Calculated properties

1. tetragonal barium zirconium titanium oxide Ba2ZrTiO6 (P4/mmm), -1% uniaxial deformation along [001]: MACE-MPA-0 (machine-learned potential) volume per atom 14 Å3/atom
2. hexagonal intermetallic CdMg7 (P-6m2): LDA volume per atom 21 Å3/atom
3. rhombohedral KHTa2O6 (R3): SevenNet-l3i5 (machine-learned potential) volume per atom 15 Å3/atom
4. KAgGeF6 (F-43m): r2SCAN volume per atom 17 Å3/atom
5. orthorhombic ZrSi3O8 (Cmmm): PBEsol volume per atom 9 Å3/atom
6. orthorhombic nickel monosilicide (NiSi) (Pmmn), -1.2% uniaxial deformation along [010]: MACE-MPA-0 (machine-learned potential) (remark: doubtful: it relaxed to a cell whose proportions differ from the given one's by over 8%) volume per atom 12 Å3/atom; vs experiment: unstrained NiSi (Pnma): volume 12.10 Å³/atom (diffraction)
7. monoclinic AlIn6As5Sb2 (Cm), -0.5% uniaxial deformation along [010]: PBEsol volume per atom 29 Å3/atom
8. Te (Pm-3m), -0.75% biaxial strain in the (110) plane: MACE-MPA-0 (machine-learned potential) volume per atom 32 Å3/atom; vs experiment: unstrained Te (P3221): volume 33.77 Å³/atom (diffraction)
9. cubic intermetallic RhCu (Pm-3m), at a pressure of 12 GPa: PET-OMAD-S (machine-learned potential) volume per atom 12 Å3/atom
10. hexagonal sodium antimonide, -0.8% isotropic strain within the (0001) plane: PET-OMAD-S (machine-learned potential) volume per atom 28 Å3/atom; vs experiment: unstrained Na3Sb (P63/mmc): volume 29.48 Å³/atom (diffraction)
11. orthorhombic Al2Ga2P3As (Amm2), +2.4% uniaxial deformation along [010]: PBE volume per atom 22 Å3/atom
12. tetragonal intermetallic Fe2Co3Ni3 (P-4m2), -1% isotropic strain within the (001) plane: PBE volume per atom 11 Å3/atom